At the r²SCAN+rVV10 level, Sc3AlN (Pm-3m) shows an atomic volume of 17.0 Å³ per atom.
According to revTPSS, Zr3Cu4Ge6 (I4/mmm) has a magnetic moment per atom of 0.00 μ_B/atom.
According to r²SCAN+rVV10, the (110) pyrochlore Cd2Ta2O7 surface (remark: a learned potential puts a cut that couldn't be used 0.35 J/m² lower) has an E_vac − E_VBM (semilocal DFT) of 5.27 eV and a χ (semilocal DFT) of 2.66 eV.
According to r²SCAN+rVV10, BiGe3Te6 (P-1) has a magnetic moment per atom of 0.00 μ_B/atom.
At the r²SCAN+U level, MgNiO3 (P6_3/mmc) shows a magnetic moment per atom of 0.00 μ_B/atom.
At the DFT-r2SCAN level, MgZnSi2P4 (I-4) shows a formation enthalpy of -0.45 eV atom⁻¹.
At the r²SCAN+rVV10 level, α-ZrSi shows a magnetic moment per atom of 0.00 μ_B/atom.
According to r²SCAN, of the electrons alone, at long wavelengths, La2MgO2Se2 (P-4m2) has a refr. index of 2.279 and a birefringence Δn of 0.078.
At the DFT-HSE06 level, SrNbO4 (P-1) shows a calculated band gap of 4.66 eV.
According to DFT-r2SCAN, Pt5Se8 (F-43m) has a magnetic moment per atom of 0.00 μ_B/atom.
According to DFT-r2SCAN, Sc9Ga3O2 (P-3m1) has a magnetic moment per atom of 0.25 μ_B/atom.
According to DFT-r2SCAN, the (010) Ir8As23P surface (Pm) has an E_vac − E_F of 4.91 eV.
According to DFT-r2SCAN, Zr6TlAl (P4/mmm) has a density of 7.46 g/cm³, a decomposition energy (negative if stable) of 6 meV atom⁻¹, a cohesive energy of 5.21 eV atom⁻¹ and an electronic density of states at the Fermi level N(E_F) of 0.71 per eV per atom.
According to DFT-r2SCAN, Ni5O6 (C2/m) has a G-modulus of 86 GPa and an elastic modulus of 220 GPa.
According to DFT-r2SCAN, MgPt7 (Fm-3m) has a formation enthalpy of -0.35 eV atom⁻¹. Experiment gives it a formation enthalpy of -211.2 kJ/mol (powder, 298 K, solution calorimetry in liquid tin).
According to r²SCAN+rVV10, Te17Se12 (P1) has a density of 5.14 g/cm³, a decomposition energy (negative if stable) of 124 meV atom⁻¹ and a cohesive energy of 2.48 eV atom⁻¹.
According to DFT-r2SCAN, the (011) ScZn11Al surface (Imm2) has a surface formation energy of 1.03 J/m2.
According to HSE06, as a correction to r²SCAN, the (100) TiGeO4 surface (Cmmm) has an ionization potential from the HSE06 hybrid functional of 8.63 eV and an EA (HSE06) of 5.73 eV.
At the r²SCAN+rVV10 level, Al2MoO6 (P4_2/mnm) shows an atomic volume of 9.5 Å³ per atom.
According to DFT-HSE06, CuInW2O8 (C2/c) has a smallest vertical energy difference, up to 5 eV, between the electron band and the next band near the conduction band edge in HSE06 of 0.28 eV.
At the DFT-r2SCAN level, the (021) Cu2ZnGeSeS3 surface (Cm) (remark: may be polar) shows a surface formation energy of 0.54 J/m2.
According to DFT-r2SCAN, Mn4Fe3Al2 (P-1) has a magnetic moment per atom of 2.33 μ_B/atom.
At the r²SCAN+rVV10 level, a neutral Tl vacancy (VTl) in Tl3NdS3 (P2_1/m) (under thallium-rich conditions) shows a ΔE_f of 1.64 eV.
At the r²SCAN, against HSE06's band edges level, a Ge-for-Y substitution (GeY) in YSc3O6 (Ia-3) shows a donor CTL below the CB minimum of 1.37 eV, an acceptor charge transition level referenced to the VBM of 4.04 eV and an ionisation energy of the defect's deepest level with respect to the closer band edge of 1.37 eV.
According to DFT-r2SCAN, the (100) Mn3RuAl4 surface (Pmma) has an E_vac − E_F of 4.74 eV.
According to DFT-PBEsol, the (112) Ba2PtSb2 surface (C2/m) has a surface formation energy of 0.52 J/m2.
At the DFT-r2SCAN level, CaTaN2 (R-3m) shows a G-modulus of 158 GPa and an elastic modulus of 381 GPa.
According to DFT-r2SCAN, Mn4Co8Ga3Si (Pm-3m) has an atomic volume of 11.3 Å³ per atom.
According to r²SCAN+rVV10, the (10-1) Hf4ON surface (P2_1/c) has a surface formation energy of 2.46 J/m2.
According to r²SCAN+rVV10, PaC2 (I4/mmm) has a calculated band gap of 0.00 eV.
According to RPBE, the (0001) Pd2Te3 surface (R-3m) has a RPBE adsorption energy of H of 0.52 eV, an E_ads of OOH (RPBE) of 4.238 eV and a relative adsorption energy E_ad(H) − E_ad(OOH) at the RPBE level of -3.72 eV.
According to DFT-r2SCAN, the (100) Ca7Cu16ZnS16 surface (C2) has a surface formation energy of 0.73 J/m2.